First-principles data

We ran HLE16 on GeSi5C6 in C222, no. 21 (at the lattice parameters of SnSi5C6) and found that its computed VBM–CBM gap is 2.23 eV.
We ran HSE on HfVO4 in I41md, no. 109 (remark: doubtful) and found that its computed VBM–CBM gap is 2.17 eV.
We ran HSE on chalcopyrite Ga0.5Al0.5N (+2.4% (100) biaxial strain) and found that its computed VBM–CBM gap is 3.96 eV.
When LuSbI6 in C2, no. 5 ((001) biaxial strain, ε∥ = +2%, ε⊥ = 0) is calculated with rVV10, the computed VBM–CBM gap is 2.25 eV.
We ran GGA-PBEsol on LaIn2BiTeS3 in Pm, no. 6 and found that its computed VBM–CBM gap is 0.31 eV.
When ordered Sc0.25Ga0.25Al0.5N in Cmmm, no. 65 (uniaxial strain ε = +1.5% along [100]) is calculated with B1WC, the computed VBM–CBM gap is 3.33 eV.
We ran HSE on TiHf2Nb3C3 in R3 and found that its computed VBM–CBM gap is 0.00 eV.
When rutile MoO2 in P42/mnm (+3.6% shear strain between [110] and [001]) is calculated with PBEsol+DMFT, the computed VBM–CBM gap is 0.00 eV.
We ran HSE on dibismuth triselenide in P21/m, no. 11 and found that its computed VBM–CBM gap is 1.52 eV. When Bi2Se3 (trigonal layered, R-3m) is measured, the band gap is 0.2 eV (optical measurement).
We ran HSE12s on NiLa3O in Pm-3m, no. 221 and found that its computed VBM–CBM gap is 0.00 eV.
When Al2B3N4As in Imm2, no. 44 is calculated with HISS, the computed VBM–CBM gap is 1.75 eV.
We ran HSEsol on YCu2Al3 in P6/mmm, no. 191 and found that its computed VBM–CBM gap is 0.00 eV.
We ran M06 on ZnGa2SiN4 in I-42m, no. 121 (at the lattice parameters of ZnIn2SiN4) and found that its computed VBM–CBM gap is 3.23 eV.
We ran DD-r2SCANH on ordered Mg0.25Cd0.25Zn0.5S in P-42m, no. 111 (+1% (001) biaxial strain) and found that its computed VBM–CBM gap is 3.75 eV.
When ordered Hf0.25Zr0.5Ti0.25O2 in Pm, no. 6 (+3% (001) biaxial strain) is calculated with DSH, the computed VBM–CBM gap is 7.02 eV.
When calcium dioxide in Pa-3, no. 205 is calculated with r²SCAN, the computed VBM–CBM gap is 4.09 eV.
We ran HSE on NaCl2 in I4/mmm, no. 139 and found that its computed VBM–CBM gap is 4.17 eV.
When Sc6As2PSe3 in C2/m, no. 12 (uniaxial strain ε = +2.4% along [100]) is calculated with HSE03, the computed VBM–CBM gap is 0.00 eV.
We ran HSE on InBi2O4Br in P4/mmm, no. 123 and found that its computed VBM–CBM gap is 2.52 eV.
When Sc3YAl2N6 in P-3m1, no. 164 is calculated with WC (remark: doubtful: the gap is so narrow that the bands may be crossed or inverted), the computed VBM–CBM gap is 0.10 eV.
We ran HSE on RbLiTlSb in R3m, no. 160 and found that its computed VBM–CBM gap is 0.73 eV.
When fergusonite lanthanum orthoniobate is calculated with GGA-PBEsol, the computed VBM–CBM gap is 3.62 eV. As measured, it has an optical gap of 4.35 eV (from a fit that allows for excitons, at an unstated temperature, by diffuse reflectance, on a powder).
We ran PBEsol0 on In8P3As4Sb in Pm and found that its computed VBM–CBM gap is 1.04 eV.
We ran HSE on ordered RbAuSe0.5S1.5 in Amm2, no. 38 and found that its computed VBM–CBM gap is 2.02 eV.
When LaH2Br in R-3m (at 3 GPa) is calculated with HISS, the computed VBM–CBM gap is 3.64 eV.
When 4H-carborundum in P63mc, no. 186 (-1.5% (11-20) biaxial strain) is calculated with LDA, the computed VBM–CBM gap is 2.02 eV. In the lab, unstrained SiC (4H, P63mc) shows a band gap of 3.2 eV (scanning tunnelling spectroscopy).
When ordered LaP0.25As0.25Sb0.5 in P2/m, no. 10 (uniaxial strain ε = -0.5% along [001]) is calculated with r²SCAN, the computed VBM–CBM gap is 0.00 eV.
When Ba3Sc2ZrS7O2 in C2/m, no. 12 is calculated with HSE, the computed VBM–CBM gap is 0.00 eV.
We ran HSE03 on HfTiC in Pmn21, no. 31 and found that its computed VBM–CBM gap is 0.00 eV.
We ran r2SCAN+SOC on W2IrNi in Pmm2 (+3% uniaxial strain along [100]) and found that its computed VBM–CBM gap is 0.00 eV.
When L-Mg2NF (-2% (110) biaxial strain) is calculated with WC, the computed VBM–CBM gap is 2.32 eV.
We ran vdW-DF-cx on zircon-type LuVO4 in I41/amd (+1.2% uniaxial strain along [001]) and found that its computed VBM–CBM gap is 2.89 eV. As measured, unstrained LuVO4 (I41/amd) has a band gap of 3.79 eV (normal-incidence reflectance maximum).